Crystal, Symmetry, Case, Functional, Atomic volume [A^3/atom], experiment
ordered PbS0.5Se0.5, "P4/mmm, No. 123", "(001) biaxial strain, ε = -2.4%", DFT (PBE), 27.4, -
SnOS, P-4m2, -, DFT-LDA, 17.8, -
HfGe3O8, "Pmmm, No. 47", -, SevenNet-0 (machine-learned potential), 10.5, -
ordered HgS0.5Se0.5, "P3m1, No. 156", "(0001) biaxial strain, ε = -3%", DFT-LDA, 25.5, -
SnGeSi2O8, "C2, No. 5", -, DFT (PBE), 16.2, -
YAgO2, "P6_3/mmc, No. 194", "(11-20) biaxial strain, ε = -1%", PET-OMAD-S (machine-learned potential), 15.9, -
KRbS3, "Cmc2_1, No. 36", uniaxial strain ε = -1.5% along [001], PET-OMat-S (machine-learned potential), 29.9, -
Ge2Si5C5, Cm, -, DFT (PBE), 14.1, -
alpha-cesium lead bromide, -, pressurized to 2 GPa, DFT (PBE), 39.4, CsPbBr3 (Pm-3m) at ambient pressure: volume = 40.45 Å³/atom (diffraction)
MoCo, Pm-3m, -, EAM (force field), 13.7, -
ZrW2S6, "P3m1, No. 156", "(0001) biaxial strain, ε = -0.5%", PBE+D3(BJ), 18.3, -
Cd6Te5Se, "P31m, No. 157", "(0001) biaxial strain, ε = +2.4%", r2SCAN meta-GGA, 35.1, -
pyrite-type silicon diphosphide, "Pa-3, No. 205", -, PET-OMAD-S (machine-learned potential), 15.3, volume = 15.36 Å³/atom (diffraction)
Y3NbO7, Cmmm, at 20 GPa, r2SCAN meta-GGA, 12.1, -
Pt3S2Se4, "P-3m1, No. 164", uniaxial strain ε = -1.5% along [11-20], PBE+D3(BJ), 18.9, -
WTi, "Cmme, No. 67", -, DFT (PBE), 16.5, -